DFT results

CaZn2Cu3 [Cmmm] (-3% uniaxial strain along [100]) was studied in SCAN (remark: doubtful: the k-mesh, or the interpolation on it, may be too coarse), where its DOS near EF (about ±0.2 eV) equals 0.448 states/eV per atom.

Within PBE+U, SrCuOS [Pm] is found to have a DOS near EF (about ±0.2 eV) of 0.373 states/eV per atom.

Within GGA-PBEsol, AuO2 [Fm-3m] is found to have a DOS near EF (about ±0.2 eV) of 0.822 states/eV per atom and an average vF of 3.280 10⁵ m/s.

TaTiC2 [P4/mmm] was studied in GGA-PBE, where its DOS near EF (about ±0.2 eV) equals 0.294 states/eV per atom and its average vF equals 7.018 10⁵ m/s.

When MnPtSn (cubic half-Heusler, F-43m) at ambient pressure is measured, the ordered moment is 3.52 μB (for Mn, 2 K, powder neutron diffraction). Within PW91, half-Heusler MnPtSn [F-43m] (at 12 GPa) is found to have a DOS near EF (about ±0.2 eV) of 0.527 states/eV per atom, an average vF of 5.123 10⁵ m/s, a DOS spin polarization near EF of -4.47 % and a highest spin magnetic moment among all atomic sites of 3.374 μB.

Ta3TiC4 [Cmmm] was studied in LAK, where its DOS near EF (about ±0.2 eV) equals 0.298 states/eV per atom.

Ca2CuNiO6 [P4/mmm] was studied in GGA-PBE, where its DOS near EF (about ±0.2 eV) equals 0.891 states/eV per atom and its DOS spin polarization near EF equals -47.78 %.

Within r²SCAN+rVV10, NbMoRh6 [P-6m2] is found to have a DOS near EF (about ±0.2 eV) of 0.686 states/eV per atom.

A sheet of MoReTe4 was studied in revPBE, where its DOS near EF (about ±0.2 eV) equals 0.357 states/eV per atom.

Sn2Si [Imma] (-0.5% uniaxial strain along [010]) was studied in GGA-PBE, where its DOS near EF (about ±0.2 eV) equals 0.111 states/eV per atom, its E_strain equals 0.184 meV per atom and its longitudinal stress in uniaxial tension (+) or compression (−) equals -0.350 GPa.

Within GGA-PBEsol, ThRu2 [Fd-3m] (+2% biaxial strain in the (001) plane, other dimensions held) is found to have a DOS near EF (about ±0.2 eV) of 1.240 states/eV per atom, an E_strain of 16.58 meV per atom and a ⟨σ∥⟩ (tension positive) of 6.973 GPa.

CoCuSbAs [P3m1] was studied in r²SCAN, where its DOS near EF (about ±0.2 eV) equals 0.614 states/eV per atom and its average vF equals 4.745 10⁵ m/s.